formula  symmetry  case  functional  remark  result  measured
orthorhombic O6 Pb1 Sr1 Ti2  Pmm2, orthorhombic  +1.2% [010] uniaxial strain  GGA-PBE  doubtful  conduction-band effective mass 0.93 mₑ  -
monoclinic Pb2 Se6 Sn1 Zr1  Cm, monoclinic  -  r²SCAN  -  reciprocal of the direction-averaged inverse hole effective mass 1.058 mₑ  -
hexagonal Sn2 V1  P6₄22, hexagonal  -  GGA-PBEsol  -  formation energy 0.1 eV/atom  -
hexagonal Na1 P1 Sn1  P6₃mc, hexagonal  -  BLYP  -  computed lowest direct bandgap 0.597 eV  -
trigonal Bi2 Se1  P-3m1, trigonal  biaxial ε_∥ = -2.4%, (10-10) plane  PW91  doubtful  DOS near E_F (about ±0.4 eV) 0.415 states/eV per atom  -
trigonal ordered W₀.₅Mo₀.₅SSe  P-3m1, trigonal  -  GGA-PBEsol  -  reciprocal of the direction-averaged inverse hole effective mass 1.103 mₑ  -
orthorhombic Cr1 Si4 W1  Cmmm, orthorhombic  (001)-plane biaxial strain: +1.6%, cell clamped out of plane  r²SCAN  -  DOS near E_F (about ±0.2 eV) 0.078 states/eV per atom  -
rock-salt lead(II) telluride  -  biaxial ε_∥ = +1%, (001) plane  GGA-PBEsol  -  theoretical density 8.154 g/cm3; avg. NN distance r_NN 3.219 Å; smallest first-neighbour distance of tellurium 3.219 Å; distance from tellurium to the furthest atom in its first coordination sphere 3.254 Å; perpendicular strain ε_⊥ along the (001) normal -0.075 %  unstrained PbTe (Fm-3m): density 8.2379 g/cm³ (single crystal, 303.2 K)
tetragonal bismuth sodium titanate  P4mm, tetragonal  biaxial ε_∥ = +1%, (001) plane  DFT-LDA  -  unit cell dimension a 5.437 Å; unit-cell edge length c 3.973 Å; theoretical density 5.991 g/cm3; avg. NN distance r_NN 1.961 Å; smallest first-neighbour distance of sodium 2.458 Å; distance from sodium to the furthest atom in its first coordination sphere 2.756 Å  unstrained Na0.5Bi0.5TiO3 (alloy, rhombohedral perovskite, R3c): density 6.01 g/cm³ (ceramic, X-ray density, powder XRD Rietveld)
α-germanium monotelluride  -  biaxial ε_∥ = -1.6%, (10-10) plane  GGA-PBEsol  without LO-TO splitting  maximum zone-center phonon frequency (no LO-TO splitting) 126 cm-1  unstrained GeTe (R3m): highest zone-centre phonon 123 cm⁻¹ (Raman)
Cd3S2Te  P3m1  -2% biaxial strain in the (0001) plane  HSE  -  computed lowest direct bandgap 0.436 eV  -
orthorhombic ordered Al₂Hf₀.₅Ti₀.₅O₅  Amm2, orthorhombic  biaxial ε_∥ = +1.2%, (001) plane  GGA-PBEsol  -  computed band gap 3.1 eV  -
rhombohedral C3 Hf2 N1 Zr2  R3m, rhombohedral  -0.75% [0001] uniaxial strain  GGA-PBE  -  DOS near E_F (about ±0.2 eV) 0.154 states/eV per atom; E_strain 0.937 meV per atom; σ (uniaxial, tension positive) -3.137 GPa  -
trigonal ordered CdS₀.₂₅Se₀.₂₅Te₀.₅  P3m1, trigonal  -  GGA-PBE  -  c44 11.69 GPa; ν_H 0.347; isotropic aggregate V_P 3.340 km/s; S-wave velocity of the polycrystalline material 1.614 km/s; θ_D from the mean sound velocity 170.2 K  -
MgCu2ZrO4  P-6m2  -  GGA-PBE  -  theoretical density 5.077 g/cm3; avg. NN distance r_NN 2.074 Å; unit cell dimension a 3.672 Å; unit-cell edge length c 8.589 Å; average nearest-neighbor distance at the 5-coordinate Zr site 2.107 Å  -
Al2AsSb  R3m  +0.75% biaxial strain in the (0001) plane  PBE+D3  -  volume 27 Å³/atom  -
tetragonal perovskite SRO  I4/mcm, tetragonal  biaxial ε_∥ = -1.2%, (001) plane  vdW-DF-cx  -  total magnetic moment per atom 0.3 μB per atom  unstrained SrRuO3 (Pnma): saturation moment per atom 0.32 μB
tetragonal Br2 Cd1 Cs1 I1  P4/mmm, tetragonal  using the CsPbIBr₂ cell parameters  r2SCAN+D3(BJ)  -  computed band gap 0.4 eV  -
CrSe2  -  sheet, +4% uniaxial strain in its plane, at right angles to a shortest lattice vector  DFT-LDA  -  vacuum work function 5.7 eV  -
2H-SiC  P63mc  +1.5% biaxial strain in the (10-10) plane  GGA-PBEsol  -  minimum optical phonon frequency ω_min at the Γ point (imaginary modes negative) 252.7 cm-1; ⟨ε_∞⟩ 7.243; isotropically averaged refractive index n(λ → ∞) 2.691  unstrained SiC (2H, P63mc): refractive index 2.6686 (at 500 nm); unstrained SiC (P63mc): electronic permittivity 6.51 (in the basal plane, long-wavelength limit of Cauchy fit to measured indices)
orthorhombic Ag3 Au1 Bi3 Sb1  Pmm2, orthorhombic  -  PET-OMAD-S (machine-learned potential)  -  formation energy 0.1 eV/atom  -
hexagonal Ir1 Ru1  P-6m2, hexagonal  biaxial ε_∥ = -2%, (0001) plane  GGA-PBEsol  -  volume 13 Å³/atom  -
hexagonal Ba3 O9 Sr1 Ta2  P6₃/mmc, hexagonal  -  r²SCAN  -  reciprocal of the direction-averaged inverse hole effective mass 2.625 mₑ  -
orthorhombic B2 Fe1 Ir2 Mo1  Pmn2₁, orthorhombic  biaxial ε_∥ = +2%, (010) plane  LAK  -  total magnetic moment per atom 0.4 μB per atom  -
orthorhombic Al1 Co1 Ir1 Ni1  Pmmm, orthorhombic  -  PET-OMat-S (machine-learned potential)  -  volume 12 Å³/atom  -
hexagonal titania  P6₂22, hexagonal  +1.5% shear deformation between [1-100] and [11-20]  GGA-PBEsol  -  computed band gap 3.4 eV  unstrained TiO2 (phase not stated): band gap 3.2 eV (bulk)
orthorhombic Cd1 Mg2 O6 W1  Imm2, orthorhombic  -  LAK  doubtful: it includes the strain energy of another functional's geometry  formation energy -2.3 eV/atom  -
orthorhombic Ge1 O4 Ti1  Cmmm, orthorhombic  -  GGA-PBE  doubtful  total (electronic + ionic) dielectric constant 151  -
orthorhombic lead(II) selenide  Cmcm, orthorhombic  -  GFN1-xTB (tight binding)  doubtful: it relaxed to a cell whose proportions differ from the given one's by over 8%  total energy with respect to the NaCl-type structure -12.32 meV per atom  -
orthorhombic Co1 Ni3 Si8  Pmmm, orthorhombic  biaxial ε_∥ = -2%, (001) plane  vdW-DF2  -  computed band gap 0.0 eV  -
W3MoN4  Pmm2  +1.6% biaxial strain in the (100) plane, other dimensions held  GGA-PBE  -  avg. NN distance r_NN 2.170 Å; smallest first-neighbour distance of tungsten 2.128 Å; distance from tungsten to the furthest atom in its first coordination sphere 2.318 Å  -
cubic Co2 Hf1 Sc1  Pm-3m, cubic  -  GGA-PBE  -  formation energy -0.4 eV/atom  -